formula  symmetry  case  theory  remark  result  experiment
zircon-type TbVO4  -  -  AM05  -  V/N 13.3 Å³/atom  volume 13.44 Å³/atom (diffraction)
gamma-Ge3N4  Fd-3m, No. 227  -  revPBE+D3  -  G (polycrystalline average) 166 GPa; E (polycrystalline average) 401 GPa; Poisson's ratio of a randomly oriented polycrystal 0.206; elastic constant C11 370 GPa; elastic constant C12 156 GPa; elastic constant C13 156 GPa  shear modulus 141 GPa (γ, spinel, nanoindentation)
YbAl2  Fd-3m  -  r2SCAN  -  V/N 20.0 Å³/atom  -
Pb4V2O4(Se2O5)(SeO3)4  Fdd2  on the r2SCAN structure  HISS  -  theoretical lowest direct bandgap 4.12 eV  -
cuprostibite (Cu2Sb)  -  -  HSE06  -  V/N 16.4 Å³/atom  volume 16.28 Å³/atom (diffraction)
monoclinic CsInTe2  C2/c, No. 15  -  MS2  -  lattice parameter a 12.483 Å; b-axis lattice constant 12.483 Å; unit-cell edge length c 18.278 Å; unit-cell angle β 99.72 degrees  -
Ni3S2  R32  -  OFR2  -  net magnetic moment μ 0.00 μ_B/atom  -
pyrochlore Sn2Ta2O7  -  at the r²SCAN equilibrium geometry  DD-RSH-CAM with spin-orbit coupling  -  theoretical electronic band gap 2.54 eV  -
TmPt2  Fd-3m  -  BEEF-vdW  -  formation energy per atom -1.07 eV per atom  -
L12 TmPt3  -  -  BEEF-vdW  -  V/N 17.4 Å³/atom  volume 16.48 Å³/atom (diffraction)
beta-SrCN2  -  -  LDA  -  lattice parameter a 3.878 Å; unit-cell edge length c 14.957 Å  a = 3.973, c = 15.028 Å (293 K, diffraction)
double perovskite La2MgTiO6  -  -  PBE0  -  high-frequency dielectric constant ε∞ 4.45  -
orthorhombic CeRhAs  Pnma, No. 62  -  MS2  -  formation energy per atom -1.13 eV per atom  -
spinel NiCr2O4  Fd-3m, No. 227  -  r2SCAN  -  formation energy per atom -2.04 eV per atom  formation enthalpy -1375.7 kJ/mol, or -2.0369 eV/atom (cubic, 298 K)
Cs2HgSn3Se8  P212121  -  optB86b-vdW  -  V/N 33.2 Å³/atom  volume 33.20 Å³/atom (293 K, diffraction)
orthorhombic Co2SiO4  Pnma, No. 62  -  LAK  -  lattice parameter a 10.359 Å; b-axis lattice constant 6.051 Å; unit-cell edge length c 4.802 Å  a = 10.328, b = 6.019, c = 4.782 Å (diffraction, on the paper's own axes)
Pb4FeSb6S14  P21/c  -  B3LYP  it relaxed far from the starting structure  K0 13 GPa  -
cristobalite-type BPO4  -  -  PBE0  -  lattice parameter a 4.392 Å; unit-cell edge length c 6.658 Å  a = 4.338, c = 6.651 Å (tetragonal, ordered low-cristobalite superstructure, 293 K, powder X-ray diffraction with LaB6 standard)
triclinic Tl4Nb2S11  P-1, No. 2  r2SCAN+rVV10 optimized structure  HISS  -  theoretical electronic band gap 2.13 eV  -
orthorhombic AlOCl  Pmmn, No. 59  -  vdW-DF-cx  -  lattice parameter a 3.151 Å; b-axis lattice constant 3.641 Å; unit-cell edge length c 7.932 Å  a = 3.61, b = 3.62, c = 7.67 Å (diffraction, on the paper's own axes)
paraelectric SbSI  -  -  HSE06  -  V/N 33.0 Å³/atom  volume 29.49 Å³/atom (diffraction)
BaGd2CuO5  Pnma  -  B3LYP  -  V/N 14.7 Å³/atom  volume 14.16 Å³/atom (diffraction)
rock-salt BaSe  Fm-3m  -  r²SCAN+D4  -  elastic constant C33 91.4 GPa; elastic constant C44 16.4 GPa; elastic constant C66 16.4 GPa  -
rock-salt LiBr  Fm-3m, No. 225  -  r²SCAN0  -  high-frequency dielectric constant ε∞ 3.13  electronic permittivity 3.17
orthorhombic Cs2HgSn3S8  P2_12_12_1, No. 19  -  PBE  -  lattice parameter a 7.897 Å; b-axis lattice constant 13.550 Å; unit-cell edge length c 18.247 Å  a = 7.667, b = 12.341, c = 17.901 Å (293 K, diffraction, on the paper's own axes)
B2 TiCo  -  -  revTPSS  -  formation energy per atom -0.41 eV per atom  formation enthalpy -82.6 kJ/mol (298 K, direct synthesis calorimetry)
FeAl2O4  Fd-3m  -  r²SCAN+rVV10  -  elastic constant C33 279 GPa; elastic constant C44 115 GPa; elastic constant C66 115 GPa  C44 133.5 GPa (hercynite, spinel, single crystal, 298 K)
tetragonal HoPO4  I4_1/amd, No. 141  -  r²SCAN+D3  the highest polar mode's  νTO(Γ) 1068 cm⁻¹  -
antifluorite Li2Te  Fm-3m, No. 225  -  MACE-MPA-0 (a learned potential that was trained on PBE), at its own relaxed structure and not DFT's  -  V/N 23.0 Å³/atom  volume 22.93 Å³/atom (diffraction)
monoclinic AsSeI  P2_1/c, No. 14  r2SCAN+rVV10 optimized structure  r²SCAN+rVV10 with independent particles and HSE06's gap, where absorption reaches 1 per μm  by direct transitions alone, 0.10 eV above the indirect gap  theoretical optical band gap energy 2.15 eV  -
YCl3  C2/m  -  revPBE+D3  -  formation energy per atom -2.44 eV per atom  formation enthalpy -1000 kJ/mol (monoclinic, 298 K)
trigonal RbAg2SbS4  P3_221, No. 154  r2SCAN+rVV10 optimized structure  r²SCAN+rVV10 with independent particles and HSE06's gap, where absorption reaches 1 per μm  by direct transitions alone, 0.17 eV above the indirect gap  theoretical optical band gap energy 1.90 eV  -